compound; space group; case; method; remark; result; experimental value
Fe4AlGe; P3m1, trigonal; -; derived from the RPA on the volume (on r²SCAN's orbitals); -; ρ_RPA 7.19 g/cc; -
CaCd2As2 (0001) surface; P-3m1, trigonal; -; r²SCAN+rVV10; -; surface formation energy 0.67 J m-2; -
KInF4; Cmcm, orthorhombic; -; r2SCAN; -; formation enthalpy -2.93 eV per atom; -
Ag2InBO4; I-4, tetragonal; -; AFQMC on the volume (with the RPA's size correction and r²SCAN's curve); -; "auxiliary-field QMC bulk modulus B 136.7 GPa; AFQMC atomic volume 12.35 Å^3/atom"; -
CdSnP2 chalcopyrite; -; -; the RPA on formation and cohesion (on r²SCAN's orbitals); -; RPA cohesive energy 2.92 eV per atom; -
Cs2Ca2TeO6; C2/m; (001) surface; r2SCAN; -; surface formation energy 0.19 J m-2; -
Al2Se3; Cc, monoclinic; -; r²SCAN+rVV10; -; "ρ_calc 3.90 g/cc; cohesion energy 4.11 eV per atom"; "density = 3.91 g/cm³ (monoclinic); Al2Se3 (phase not stated): cohesive energy = 3.93 eV per atom (heats of formation)"
NaCr2S4; P2/m, monoclinic; -; r²SCAN, under hydrostatic pressure; -; hydrostatic bulk modulus 41 GPa; -
Cs3NbCl8; P63mc, hexagonal; -; HSE06, with r²SCAN's spin-orbit correction; -; calculated band-gap energy (E_g) in the PV cell 1.87 eV; -
Ti3GeO8; C222, orthorhombic; -; r2SCAN; -; "ρ_calc 4.26 g/cc; E_hull (compound itself excluded from the hull) 30 meV/atom; cohesion energy 6.31 eV per atom"; -
Ag3Ni3TeO8; C2/m, monoclinic; -; r2SCAN; -; "ρ_calc 6.48 g/cc; E_hull (compound itself excluded from the hull) 25 meV/atom; cohesion energy 4.03 eV per atom; DOS at E_F 0.21 per eV per atom"; -
KCuSe2; Pmmm; (011) surface; r²SCAN+rVV10; -; surface formation energy 0.31 J m-2; -
Fe3Sn4; C2/m, monoclinic; -; r2SCAN; -; "highest magnetic moment on any atom 2.66 μB; volume magnetization μ_0M 0.00 T; unsigned degree of spin polarisation at E_F 0.00 %; energy change from FM to the most stable non-FM ordering -19 meV per magnetic atom"; -
FeCo3Al2; P4/mmm, tetragonal; -; PBEsol+DMFT at 600 K with a fixed double counting; -; "magnetic-ion contribution to the states at the poorer edge of the DMFT gap (0 if there is no gap or a wide band sets it) 0.00 %; average long-lived magnetic moment of the Fe atoms from DMFT 2.55 μB"; -
CaNiGe2O6; C2/c, monoclinic; -; r²SCAN+U; -; formation enthalpy -2.16 eV per atom; -
chalcopyrite AgInS2 (101) surface; -; -; r²SCAN+rVV10; -; surface formation energy 0.55 J m-2; -
Ca5Se4S; Immm, orthorhombic; -; diffusion Monte Carlo on cohesion (with LDA's fixed nodes); -; DMC atomization energy per atom 4.55 eV per atom; -
Mg2MnF6; P42/mnm, tetragonal; -; r²SCAN+U; the magnetic order is undecided; "highest magnetic moment on any atom 4.25 μB; volume magnetization μ_0M 0.56 T; energy change from FM to the most stable non-FM ordering 0.0 meV per magnetic atom"; -
SnWO4; Pnna; (010) surface; r2SCAN; -; surface formation energy 0.34 J m-2; -
Hf3Co2Si3; Cmcm, orthorhombic; -; r2SCAN; -; bulk modulus B 178 GPa; -
Ag2SnSeS2; Cmc21; -; r²SCAN+rVV10; -; mean atomic volume 25.1 Å^3/atom; -
KCo2Se2; I4/mmm, tetragonal; -; r2SCAN; -; "highest magnetic moment on any atom 2.06 μB; volume magnetization μ_0M 0.00 T; energy change from FM to the most stable non-FM ordering -2 meV per magnetic atom"; ordered moment = 0.72 μB (single crystal, for Co, SQUID-VSM magnetisation)
Ni12Pt3Al; P4/mmm; -; r2SCAN; -; "shear modulus 92 GPa; tensile modulus 242 GPa"; -
Ga4SiO8; C2/m, monoclinic; -; r2SCAN; -; "shear modulus 89 GPa; tensile modulus 231 GPa"; -
cubic perovskite PbZrO3; -; -; G0W0 with spin-orbit coupling; -; calculated VBM–CBM gap 3.26 eV; -
ZrTi2Bi; P42/mmc, tetragonal; -; r2SCAN; -; "highest magnetic moment on any atom 0.91 μB; volume magnetization μ_0M 0.00 T; unsigned degree of spin polarisation at E_F 0.00 %; energy change from FM to the most stable non-FM ordering -10 meV per magnetic atom"; -
TeO3; R-3c; (10-10) surface; r2SCAN; -; surface formation energy 1.43 J m-2; -
KMo3Se3; P63/m, hexagonal; -; r2SCAN; -; mean atomic volume 23.4 Å^3/atom; -
TaVMo; Imma; (013) surface; r2SCAN; -; work function Φ 4.20 eV; -
Ta2Al4C5; R-3m; -; r2SCAN; -; "shear modulus 153 GPa; tensile modulus 374 GPa"; -
Bi2TeS2; R3m, rhombohedral; -; r²SCAN+rVV10; -; first-step O2 uptake by mass 7.9 %; -
Hg2InBi5; Cm; -; r²SCAN+rVV10; -; "ρ_calc 10.77 g/cc; E_hull (compound itself excluded from the hull) 106 meV/atom; cohesion energy 2.01 eV per atom; DOS at E_F 0.37 per eV per atom"; -